Computed values

| formula | symmetry | case | experimental value | method | remark | result |
|---|---|---|---|---|---|---|
| Ti2Ta2GeSi | P4mm, tetragonal | - | - | PBEsol+DMFT | - | long-time d-shell moment in the paramagnet (maximum over sites) 0.205 μ_B; highest instantaneous on-site magnetic moment of the d electrons 1.650 μ_B |
| CrRh3 | Pm-3m | (311) surface, 6.8 Å film | - | PET-OMat-S (machine-learned potential) | - | surface energy per unit area 2.50 J m⁻² |
| Hf5NbRu6 | Immm | neutral Hf vacancy (site 2 of 3), 24-atom cell, from the pure elements | - | r²SCAN-L | doubtful: it includes the strain energy of another functional's geometry | formation energy E_f 3.15 eV |
| MoW2Ni3P3 | Amm2 | - | - | LDA | - | calculated band-gap energy 0.00 eV |
| Cs5AgBr4 | I4/mmm, tetragonal | - | - | PET-OMat-S (machine-learned potential) | - | elastic constant C44 2.63 GPa; νH 0.285; aggregate compressional wave velocity VP 2.041 km s⁻¹; transverse elastic wave velocity in the polycrystal 1.119 km s⁻¹; elastic-constant Debye temperature TD 99.72 K |
| Li2Sn2Se3 | P-1, triclinic | Pd dopant on a Li site (PdLi), site fraction 1/10 | - | GGA-PBEsol | - | ΔE_sub 2.13 eV |
| MgTiO3 | P-1 | (100) surface, 5.0 Å film | bulk MgTiO3 (geikielite, R-3): band gap = 3.7 eV | r²SCAN+rVV10 | - | calculated band-gap energy 4.06 eV |
| La5CS4 | I4/m, tetragonal | (110) surface plane, d_slab = 12.9 Å | - | optB88-vdW | - | DOS within ~0.2 eV of EF 0.431 states/eV per atom |
| Hf3NbCN2 | I4mm, tetragonal | Si dopant on a C site (SiC), site fraction 1/5 | - | SevenNet-0 (machine-learned potential) | - | ΔE_sub 3.05 eV |
| In3GaTe2Se2 | - | sheet | - | GGA-PBEsol | doubtful | ionization energy 5.63 eV |
| YIr2O6 | P-31m, trigonal | - | - | HSE12s | not the ground state | calculated band-gap energy 0.21 eV |
| Zr2TiNb2N5 | I4mm, tetragonal | (110) surface plane, d_slab = 8.8 Å | - | r²SCAN | - | mean nearest-neighbor separation 2.152 Å; film thickness (nucleus to nucleus) 7.222 Å; closest atom–atom distance 2.005 Å |
| AgCuAl2 | P3m1, trigonal | Zn dopant on an Al site (ZnAl) (next to 3 Ag and 9 Al), site fraction 1/18 | - | r²SCAN | - | cell length a 2.848 Å; lattice constant c 8.567 Å; average bond length at the dopant site (12 nearest neighbors) 2.806 Å; relative variation of the volume per atom -0.289 % |
| CdHgZn2TeSe3 | Pm, monoclinic | - | - | GGA-PBEsol | - | formation energy per atom -0.42 eV/atom |
| beta-B3Si | - | Pd dopant on a B site (PdB) (site 2 of 4), site fraction 1/24 | undoped B3Si (Imma): band gap = 2.0 eV (diffuse reflectance) | r²SCAN | - | calculated max. energy gap near EF 0.329 eV; calculated E_gap (HOMO-LUMO) 0.000 eV |
| Na3Ca2TaO6 | Fddd | - | - | B3LYP | - | calculated max. energy gap near EF 6.272 eV; calculated E_gap (HOMO-LUMO) 6.272 eV |
| Ti3AlC | C2/m, monoclinic | Sb dopant on a Ti site (SbTi), site fraction 1/21 | - | vdW-DF-cx | - | DOS within ~0.4 eV of EF 0.719 states/eV per atom |
| Bi3PS3 | P21/m | (010) surface, 10.2 Å film | - | N12-SX | - | calculated minimum vertical band gap 0.480 eV |
| BaH5O3Br | P4/nmm, tetragonal | N dopant on an O site (NO) (1-fold site), site fraction 1/12 | - | PBEsol+D3 | doubtful: it includes the strain energy of another functional's geometry | ΔE_sub 4.97 eV |
| ZrF4 | P21/c | (001) surface, 11.5 Å film | - | HSE06 | - | calculated band-gap energy 7.06 eV |
| Cd7Se6Te | R3m, rhombohedral | neutral Cd vacancy defect (VCd) (site 5 of 7), vs. pure elements, 42 atoms/cell | - | LDA | - | formation energy E_f 3.18 eV |
| Sr2As | I4/mmm, tetragonal | Ge dopant on an As site (GeAs), site fraction 1/10 | - | GGA-PBEsol | doubtful | total spin moment per cell 0.459 μ_B; largest atomic spin magnetic moment 0.015 μ_B |
| InVO4-V | - | Mn dopant on an In site (Mn_{In}), site fraction 1/4 | - | HSE06 | - | cell length a 4.674 Å; unit cell dimension b 5.646 Å; lattice constant c 4.863 Å; average bond length at the dopant site (6 nearest neighbors) 2.078 Å; relative variation of the volume per atom -1.996 % |
| NaAgZn2In2S6 | Pm, monoclinic | - | - | GGA-PBEsol | - | formation energy per atom -0.67 eV/atom |
| In2GaAl3Sb6 | P1 | neutral Sb vacancy (site 1 of 3), 36-atom cell | - | GGA-PBEsol | - | calculated E_gap (HOMO-LUMO) 0.000 eV |
| Ca8As5S | I-4 | Al substituting for As (site 2 of 2), 1 in 10 | - | LDA | - | DOS within ~0.4 eV of EF 0.092 states/eV per atom |
| Ba5Pd2Sn | Fmmm, orthorhombic | neutral interstitial H atom (H_{i}), 32-atom simulation cell | - | MS1 | doubtful: the moment doesn't fit the electron count, so bands are partly filled on this k-mesh | calculated E_gap (HOMO-LUMO) 0.000 eV |
| PuRuB4 | Cmmm | - | - | r²SCAN | not the ground state | calculated band-gap energy 0.00 eV |
| Hf3Zr2TaN6 | P3m1, trigonal | P dopant on a N site (PN) (site 1 of 6), 4.17% P substitution | - | r²SCAN | - | cell length a 3.145 Å; lattice constant c 16.55 Å; average bond length at the dopant site (6 nearest neighbors) 2.401 Å; relative variation of the volume per atom 2.217 % |
| Y7RuO12 | P-1, triclinic | well-separated dopants | - | r²SCANh | - | calculated max. energy gap near EF 1.962 eV; calculated E_gap (HOMO-LUMO) 1.962 eV; total spin moment per cell 2 μ_B; largest atomic spin magnetic moment 0.760 μ_B |
| HfCo6Zn5 | - | (010) film, about 12 Å thick ({110} on the underlying cubic axes), with Hg for the outermost Zn | - | HSE06 | - | magnetic moment 0.77 μ_B/atom |
| Zn3Al | P4/mmm, tetragonal | (110) surface plane, d_slab = 5.9 Å | - | LDA | - | WF 4.64 eV |